DFT results

[r²SCAN] CO2 (carbon dioxide) (R-3c): bulk modulus = 7 GPa; vs measured: CO2 (I, Pa-3): bulk modulus = 6.1 GPa
[r²SCAN] Fe2Ni3 (Cmmm): volume = 11 Å³ per atom
[r²SCAN] La2ZrN3 (Immm): volume = 16 Å³ per atom
[r²SCAN] LiSc4Se5 (I4/m): formation energy = -1.8 eV per atom
[an estimate of Ce³⁺'s light (PBEsol ΔSCF and a learned potential's force constants, scaled to measurement)] olivine-type Ca2SiSe4: estimated energy of Ce³⁺'s 5d-4f emission = 2.36 eV
[r²SCAN] K4SCl2 (I4_1/amd): electronic permittivity by r2SCAN = 2.57
[r²SCAN, against HSE06's band edges] HfZr3O8 (I-42m), interstitial Al: defect's deepest level, from the nearer band edge = 0.71 eV
[r²SCAN] Cs3GaO3 (C2/m): magnetic moment = 0.0 μB per atom
[r²SCAN+rVV10] Sr2BiFeS5 (Pnma), V_{Bi}[0], Bi-rich: formation energy = 2.6 eV
[r²SCAN+rVV10] Se2O5 (diselenium pentoxide) (P2_1/c): magnetic moment = 0.0 μB per atom
[evGW0] mullite-type Bi2Al4O9: theoretical band gap = 5.1 eV
[HSE06] Mg2GaSbN4 (Pc): volume = 13 Å³ per atom